Cr2Ga in I4/mmm, #139 was studied in SevenNet-l3i5 (machine-learned potential), where its E_f equals -0.1 eV atom⁻¹.
Cr2NCl in P3m1 was studied in PBEsol (remark: doubtful), where its E_f equals -0.4 eV atom⁻¹.
Within PBE, AgInS2 in R-3m, #166 is found to have an E_f of -0.4 eV atom⁻¹.
Within MS2, CaHgAsI in Pmm2 (remark: doubtful: it includes the strain energy of another functional's geometry) is found to have an E_f of -0.7 eV atom⁻¹.
K2Ag2SeTe in P4mm, #99 was studied in PBEsol, where its E_f equals -0.6 eV atom⁻¹.
Mg2Cd4SeTe5 in Pmm2, #25 was studied in PET-MAD-S 1.6 (machine-learned potential), where its E_f equals -0.8 eV atom⁻¹.
Experiment gives YTaO4 (P2/c) a formation enthalpy of -2067 kJ/mol (M' monoclinic, powder, 298 K, oxide melt solution calorimetry with literature oxide enthalpies). YTaO4 in P2/c was studied in PBEsol (remark: doubtful: it includes the strain energy of another functional's geometry), where its E_f equals -3.4 eV atom⁻¹.
ordered SnS0.5Se0.5 in Amm2, #38 was studied in r²SCAN+rVV10 (remark: doubtful: it includes the strain energy of another functional's geometry), where its E_f equals -0.5 eV atom⁻¹.
Within PBE, a sheet of TaMoSe4 is found to have an E_f of -0.7 eV atom⁻¹.
Within PBEsol, Hg4SSeTe2 in Cm, #8 is found to have an E_f of -0.1 eV atom⁻¹.
IrPt2NiAl4 in Pmm2 was studied in LDA (remark: doubtful: it includes the strain energy of another functional's geometry), where its E_f equals -0.9 eV atom⁻¹.
YLuO3 in R32, #155 was studied in PBEsol (remark: doubtful: it includes the strain energy of another functional's geometry), where its E_f equals -3.6 eV atom⁻¹.
Within PET-OMat-S (machine-learned potential), CoMnTe2 in P-3m1, #164 is found to have an E_f of -0.1 eV atom⁻¹.
NiP2GeSe6 in C2 was studied in rev-vdW-DF2, where its E_f equals -0.1 eV atom⁻¹.
Na2InPb in F-43m, #216 was studied in PBE, where its E_f equals -0.1 eV atom⁻¹.
Within LDA, 2H-CuScO2 (remark: doubtful: it includes the strain energy of another functional's geometry) is found to have an E_f of -2.6 eV atom⁻¹.